DFT results

According to PET-OMat-S (machine-learned potential), triclinic copper(II) tungstate [P-1] (external pressure of 1.5 GPa) has a volume of 11.5 Å^3/atom. In experiments on CuWO4 (P-1) at ambient pressure, the volume is 11.02 Å³/atom (diffraction).
According to DFT (LDA), NiRu7 [P-6m2] (biaxial ε∥ = -0.5%, (10-10) plane) has a computed bandgap of 0.00 eV.
At the PET-OMat-S+D3(BJ) (machine-learned potential) level, Ca3As2 (calcium arsenide) [P63/mmc] shows a volume of 32.0 Å^3/atom.
According to DFT-PBEsol, Cs2SeO3 (cesium selenite) [P321] has an enthalpy of formation of -1.54 eV per atom.
At the GW (G0W0@r2SCAN) level, SO2 (sulphur dioxide) [Aea2] (external pressure of 0.5 GPa) shows a computed minimum direct band gap of 7.412 eV.
According to DFT-r2SCAN, Ca3Ta2O3Se4 [P63] (remark: doubtful: the average over energy may be far from the value at the Fermi level itself, and can even change the other way) has a D(E) averaged from about 0.4 eV below to about 0.4 eV above EF of 0.261 states/eV per atom.
At the r2SCAN+rVV10 level, C5H5NO3S [P21/c] (external pressure of 6 GPa) shows a computed minimum direct band gap of 3.111 eV.
At the MVS level, Ag5Se2Cl [C2/m] shows an electron band mass of 0.28 m_e.
At the DFT-r2SCAN level, TiVMo2O6 [R3] (-2% strain applied along the [0001] axis) shows a volume of 10.5 Å^3/atom.
According to PET-OMat-S (machine-learned potential), Y2Mn2Ga2Si [C2/m] has a bulk modulus B of 76 GPa.
At the HISS level, FeMnCo2Ni8 [P-31m] shows a magnetic moment of 1.44 μB per atom.
According to DFT-r2SCAN, Cu8Ru [I4/mmm] has a volume of 11.8 Å^3/atom.
At the N12-SX level, Cd2Pb3SnS6 [P3m1] shows a computed bandgap of 0.88 eV.
According to DFT-PBEsol, PbHg4S3Te2 [I4/mmm] has an enthalpy of formation of -0.13 eV per atom.
At the DFT-r2SCAN level, TaHf7N4 [P3m1] (-1.6% biaxial strain in the (0001) plane) shows a lattice parameter along the a axis of 3.150 Å, a cell parameter along the c axis of 20.69 Å, a D_calc of 13.88 g cm⁻³, a ⟨dNN⟩ of 2.233 Å, a shortest center-to-vertex distance in the N coordination polyhedron of 2.195 Å and a largest N–ligand distance in the first coordination shell of 2.258 Å.
At the WC level, CaCr2S4 [P2/m] (parallel (FM) spin order) shows a computed bandgap of 0.18 eV.
At the WC level, CrCoF6 [R-3] shows a D(E) averaged from about 0.2 eV below to about 0.2 eV above EF of 0.704 states/eV per atom, a degree of spin polarisation around EF of -100 % and a maximum local spin moment of 2.881 μ_B.
According to MACE-MPA-0 (machine-learned potential), Ta4Co7Ag [R-3m] has a bulk modulus B of 213 GPa.
According to DFT-r2SCAN, CsRbH2 [P4/mmm] (-2.4% biaxial strain in the (110) plane) has a computed minimum direct band gap of 3.233 eV.
According to r2SCAN+SOC, WO3 [Pbcn] (at 4 GPa) has a volume of 12.6 Å^3/atom. Experiment gives WO3 (P21/c) at ambient pressure a volume of 13.24 Å³/atom (diffraction).
According to DFT-HSE06, CuAu3Ag2In4Sn2 [C2] has a computed bandgap of 0.00 eV.
At the DFT-HSE06 level, Ca2YSe3 [P-3m1] shows a D(E) averaged from about 0.2 eV below to about 0.2 eV above EF of 0.217 states/eV per atom, an arithmetic mean of the Voigt and Reuss shear moduli of 39.80 GPa, a Young's modulus (Voigt–Reuss–Hill average) of 97.95 GPa, an elastic stiffness constant C11 of 111.1 GPa, an elastic stiffness constant C12 of 30.19 GPa and an elastic stiffness constant C13 of 40.35 GPa.
At the DFT-r2SCAN level, Ba3Nb2ZrO9 [P-3m1] shows a D_calc of 6.526 g cm⁻³, a ⟨dNN⟩ of 2.223 Å, a lattice parameter along the a axis of 5.847 Å, a cell parameter along the c axis of 7.158 Å and an average nearest-neighbor distance at the 6-coordinate Zr site of 2.112 Å.
At the DFT-PBEsol level, In4AlP4As [R3m] shows an electron band mass of 0.05 m_e.
According to DFT-r2SCAN, Ti3Au2In [P4/mmm] (external pressure of 16 GPa) has a D(E) averaged from about 0.2 eV below to about 0.2 eV above EF of 0.638 states/eV per atom and a degree of spin polarisation around EF of 7.96 %.
At the optB86b-vdW level, VIr7 [P-6m2] shows a D(E) averaged from about 0.2 eV below to about 0.2 eV above EF of 0.886 states/eV per atom.
At the DFT-PBEsol level, K2MoOCl5 [I4mm] (-3% uniaxial strain along [100]) shows a computed bandgap of 0.41 eV.
According to PET-OMat-S (machine-learned potential), TiAgSi2 [P4/nmm] has an enthalpy of formation of -0.24 eV per atom.
At the DFT-HSE06 level, MoWN4 [P-6m2] (+2% biaxial strain in the (11-20) plane) shows a volume of 9.6 Å^3/atom.
At the LDA (VWN) level, CuFeO2 (cuprous ferrite) [P63/mmc] (up-down-up-down spin configuration) shows a maximum local spin moment of 1.015 μ_B and an energy relative to the FM-initialized state of 4.440 meV per Fe atom. Experiment gives CuFeO2 (R-3m) an ordered moment of 4.4 μB (for Fe, by neutron diffraction).
At the DFT-HSE06 level, Ca2Cu2CoO2S2 [I4/mmm] (same cell size and shape as Sr2Cu2CoO2S2) shows a magnetic moment of 0.30 μB per atom.
At the AM05 level, InAl3BAs5 [R3m] (shear strain of +0.75% between the [11-20] and [1-100] directions) (remark: doubtful: the k-mesh, or the interpolation on it, may be too coarse) shows a strain energy of 0.070 meV/atom and a shear component of the stress tensor of 0.196 GPa.